Simulation summary

Sr2MnO4 (I4/mmm, no. 139) | CHGNet 0.3.0 (machine-learned potential) | volume per atom: 13 Å³/atom; vs experimental value: volume = 12.80 Å³/atom (diffraction)
CdZnSeTe (P3m1), -0.5% biaxial strain in the (0001) plane | DFT-PBEsol | min. optical phonon freq. at Γ (imag. as negative): 34.30 cm⁻¹
GaS, sheet | HSE03 | electron affinity: 3.6 eV
Ti2MoPtSi4 (Pm), +3% biaxial strain in the (001) plane | SCAN (remark: doubtful: the average over energy may be far from the value at the Fermi level itself, and can even change the other way) | average DOS within approximately ±0.2 eV of the Fermi level: 0.565 states/eV per atom